Calculated properties

Q: What does r²SCAN+rVV10 give for Rb2KAlP2 (Ibam)?
A: The cell volume per atom is 29.7 A^3/atom.

Q: What does r²SCAN give for a (10-13)-oriented Ti3NbAl2 surface (P-3m1)?
A: The surface energy γ is 2.12 J m⁻².

Q: What does PBEsol give for Pd5Si (C2/m)?
A: The bulk modulus K is 197 GPa.

Q: What does r²SCAN give for a (1 1 0)-oriented Sc4Bi3 surface (I-43d)?
A: The surface energy γ is 0.89 J m⁻².

Q: What does r²SCAN+rVV10 give for the (112) surface of BaCuSF (P4/nmm)?
A: The surface energy γ is 0.69 J m⁻².

Task: estimate the r²SCAN+rVV10 result for Al2WO6 (P42/mnm).
Answer: computed band gap 2.00 eV

When AgHgAsS3 (Cc) is measured, the volume is 21.86 Å³/atom (diffraction).
Q: What does HSE06 give for laffittite (AgHgAsS3)?
A: The cell volume per atom is 23.1 A^3/atom.

Task: estimate the r²SCAN result for a (0 1 0)-oriented HfFeAl surface (Cmcm).
Answer: surface energy γ 2.11 J m⁻²

Q: What does r²SCAN give for CdZn15Si8O40 (P1)?
A: The ρ is 3.70 g/cc, the signed distance to the hull of all other phases (positive above) is 118 meV atom⁻¹ and the cohesive energy E_c is 4.58 eV/atom.

Task: estimate the r²SCAN+rVV10 result for a (0 0 1)-oriented ordered In0.5Ga0.5Bi surface (P4/nmm).
Answer: surface energy γ 0.30 J m⁻²

Q: What does r²SCAN give for Sc32GeSb31 (Im-3m)?
A: The net spin moment is 0.00 Bohr magnetons per atom.

Task: estimate the r²SCAN result for BaGd2PtO5 (P4/mbm).
Answer: largest atomic magnetic moment 6.84 μB, magnetization 0.00 T and E(lowest non-FM order) − E(FM) -3 meV per magnetic atom

Task: estimate the r²SCAN result for Fe7PtN2 (P4/mmm).
Answer: largest atomic magnetic moment 3.07 μB, magnetization 2.05 T, absolute spin polarisation at the Fermi level 55 % and E(lowest non-FM order) − E(FM) 29 meV per magnetic atom

Task: estimate the r²SCAN, with faces that a learned potential relaxed and DFT didn't result for farringtonite magnesium phosphate.
Answer: 5 nm particle formation energy from slabs optimized with a machine learning potential rather than DFT -2.772 eV/atom

Experiment gives Sr2ZnGe2O7 (P-421m) a band gap of 4.31 eV (powder, 295 K, diffuse reflectance).
Task: estimate the HSE06 result for Sr2ZnGe2O7 melilite.
Answer: computed direct band gap 4.99 eV and computed band gap with SOC 4.98 eV

Q: What does r²SCAN give for Ti2VPd (P42/mmc)?
A: The bulk modulus K is 144 GPa.

Q: What does PBEsol give for a (0 3 1)-oriented Hf4NiGe4 surface (Pnma) (ISPIN = 1)?
A: The surface energy γ is 1.75 J m⁻².

Task: estimate the r²SCAN result for Sc4BiS2 (Cmcm).
Answer: cell volume per atom 20.9 A^3/atom

Q: What does an optimally tuned hybrid (PBE-based, with a spin-orbit correction) give for Cs2SnSe3 (C2/m)?
A: The computed difference between the minimum direct gap and the fundamental gap with the optimally tuned hybrid functional is 0.00 eV.

Task: estimate the r²SCAN result for a (1 1 0)-oriented LaAg5F8 surface (I-4m2).
Answer: surface energy γ 0.36 J m⁻²

Q: What does r²SCAN+rVV10, Reuss's bound at 300 K give for GaSn2Bi (I-42d)?
A: The Reuss bulk modulus K_R at 300 K (r2SCAN) is 42.9 GPa.

Task: estimate the r²SCAN result for a dilute Ge solute in Cr3Si-type trimolybdenum silicide.
Answer: solution energy of Ge on the Si site -0.62 eV, ΔH_sol(Ge on Si site) at saturation 0.01 eV, Ge_Si defect relaxation volume ΔV_rel 1.8 Å^3 and binding energy E_bind of the Ge–vacancy pair (Ge on the Si sublattice) 0.16 eV

Q: What does r²SCAN give for AuSn2P (R-3m)?
A: The shear modulus μ is 38 GPa and the Young's modulus is 98 GPa.

Q: What does r²SCAN give for rocksaline MgWN2?
A: The cell volume per atom is 9.7 A^3/atom.